Calculated properties

- Sc3InAl2N6 [C2], -1% uniaxial strain along [001]: PET-OMat-S (machine-learned potential) energy relative to the unstrained cell 1.116 meV/atom, uniaxial stress, positive in tension -3.438 GPa
- aluminium nitride (AlN): PBEsol static dielectric constant 8.6 [expt.: static permittivity 9.14 (wurtzite, average)]
- Pb3Nb2SnO9 [P4mm]: PBEsol density 8.233 g/cm³, mean distance to the nearest neighbour 2.113 Å, lattice constant a 3.991 Å, lattice constant c 13.55 Å, mean distance from the Nb site to its first shell of neighbours 1.993 Å
- IrCo2Ni [P4/mmm], at 12 GPa: PBE change in volume -4.804 %
- carborundum (SiC) [R-3m], -1.6% uniaxial strain along [11-20]: AM05 (remark: without LO-TO splitting) highest zone-center phonon 949 cm-1 [expt.: unstrained SiC (3-layer polytype, F-43m): highest zone-centre phonon 795 cm⁻¹ (Raman)]
- Li3Ti3Co6Pd [P63/mmc]: PBE volume 13.1 Å³/atom
- zinc metal (Zn) [R-3m]: r2SCAN+D3(BJ) volume 14.3 Å³/atom [expt.: Zn (P63/mmc): volume 15.21 Å³/atom (diffraction)]
- lutetium orthotantalate (LuTaO4) [P2/c], +0.75% uniaxial strain along [100]: PBE (remark: doubtful) electron effective mass 1.70 m_e